[r²SCANh] Sc3Si6N11 in P4bm, tetragonal: calculated smallest direct gap = 3.742 eV
[PBE] La2LuAlO6 in Cm, monoclinic: mean distance from the Al site to its 4 nearest neighbours = 1.932 Å
[PBE+rVV10L+U] SbFeO3 in P4mm, tetragonal (remark: not the ground state): net moment = 1.00 μB/atom
[PBEsol] zinc-blende TaN: volume = 13.1 Å³/atom; vs experiment: TaN (P6/mmm): volume 11.31 Å³/atom (diffraction)
[rVV10] WMoS4 in P-6m2: density = 6.080 g/cm³, mean distance to the nearest neighbour = 2.438 Å, lattice constant a = 3.214 Å, lattice constant c = 12.45 Å, mean distance from the S site to its 3 nearest neighbours = 2.438 Å
[MACE-MPA-0 (machine-learned potential)] RhNiAl2 in P4/mmm, +2.4% uniaxial strain along [001], other dimensions held: energy relative to the unstrained cell = 5.636 meV/atom, uniaxial stress, positive in tension = 5.640 GPa
[PET-MAD-S 1.6 (machine-learned potential)] HfSiC2 in Cm: lowest optical phonon at the zone centre (negative if imaginary) = 77.23 cm⁻¹
[HSE06] Cd4SiS6 in Cc, monoclinic: calculated band gap = 2.69 eV; vs experiment: band gap 2.75 eV (monoclinic)
[PET-OMAD-S (machine-learned potential)] GaAl2Sb3 in P3m1, -2.4% uniaxial strain along [0001]: volume = 28.5 Å³/atom
[GW (G0W0 from PBE)] SiO2 in P6222, +3% biaxial strain in the (10-10) plane: calculated smallest direct gap = 8.572 eV; vs experiment: unstrained SiO2 (P42/mnm): optical gap 8.75 eV (single crystal, 290 K, optical absorption threshold)
[rev-vdW-DF2] TiMo3Se4Te4 in Pm, monoclinic, under biaxial strain of +2.4% in the (001) plane: longest distance from Ti to its first shell of neighbours = 2.822 Å, strain normal to the (001) plane = -2.335 %
[PBE] SrCr2As2 in I4/mmm: net moment = 0.00 μB/atom
[r²SCAN+rVV10] Co4GeSi3 in P21, monoclinic: density of states within about 0.4 eV of the Fermi level = 0.534 states/eV per atom
[AM05] Mn2Se3 in R-3, rhombohedral: net moment = 0.00 μB/atom
[MACE-MPA-0 (machine-learned potential)] PbCNi3 in Pm-3m, cubic, lattice fixed to that of MgCNi3: longitudinal speed of sound in a polycrystal = 5.721 km/s, transverse speed of sound in a polycrystal = 2.713 km/s, elastic Debye temperature = 407.7 K
[PET-OMAD-S (machine-learned potential)] Pt3PdGeSi3 in Pm, +3% biaxial strain in the (010) plane: energy relative to the unstrained cell = 12.50 meV/atom, mean in-plane stress, positive in tension = 4.333 GPa
[PBEsol] Fe5Pt3Ni4 in Pm, monoclinic, under biaxial strain of +1.2% in the (001) plane: longest distance from Fe to its first shell of neighbours = 2.711 Å, strain normal to the (001) plane = -0.885 %
[SevenNet-l3i5+D3(BJ) (machine-learned potential)] HS in P41212: bulk modulus = 14 GPa
[LDA] cubic AlLaO3 in Pm-3m, cubic: calculated smallest direct gap = 3.562 eV; vs experiment: AlLaO3 (perovskite, R-3c): band gap 5.6 eV
[SevenNet-0+D3(BJ) (machine-learned potential)] BaLa2ZrO6 in P21/c, monoclinic: energy of formation = -3.25 eV/atom
[SevenNet-0 (machine-learned potential)] K3TaNb2O9 in P4/mmm, tetragonal, +1.12% [001]/[110] shear strain: energy relative to the unstrained cell = -2.563 meV/atom, shear stress = 0.904 GPa
[rev-vdW-DF2] SnCdS2 in P4mm, tetragonal: energy of formation = -0.37 eV/atom
[PBEsol] AlCo in P-6m2: density of states within about 0.2 eV of the Fermi level = 0.659 states/eV per atom, mean Fermi velocity = 4.440 10⁵ m/s, spin polarisation near the Fermi level = -12.56 %, largest spin moment on one atom = 0.640 μB
[r²SCAN] TaNbMo2Al12 in Pmmm, -3% biaxial strain in the (001) plane: volume = 14.6 Å³/atom
[LDA] Fe2Co2N in P4/mmm, tetragonal: density of states within about 0.2 eV of the Fermi level = 1.084 states/eV per atom, spin polarisation near the Fermi level = -22.48 %, largest spin moment on one atom = 2.154 μB
[PBEsol] LuBa2Cu3O6 in P4/mmm, +2% biaxial strain in the (110) plane, other dimensions held: density of states within about 0.4 eV of the Fermi level = 0.423 states/eV per atom, energy relative to the unstrained cell = 7.768 meV/atom, mean in-plane stress, positive in tension = 4.025 GPa
[PBEsol] Ga2AlAs3 in P3m1: volume = 22.8 Å³/atom
[PBE] B6P in R-3m, rhombohedral, P = 4.5 GPa: change in volume = -2.153 %
[PBE] AsNbO4 in Pnna, orthorhombic: highest zone-centre vibration of the computed cell = 909.2 cm⁻¹
[r²SCAN+rVV10] LaFeTe3 in Pm-3m, cubic: calculated band gap = 0.00 eV
[GLLB-SC] TiSn3S4Se4 in P3m1, trigonal, +1.5% biaxial strain in (0001), no Poisson relaxation: calculated band gap = 0.77 eV
[MEAM (force field)] Mn2CoNi5 in Pmmm, orthorhombic: volume = 11.3 Å³/atom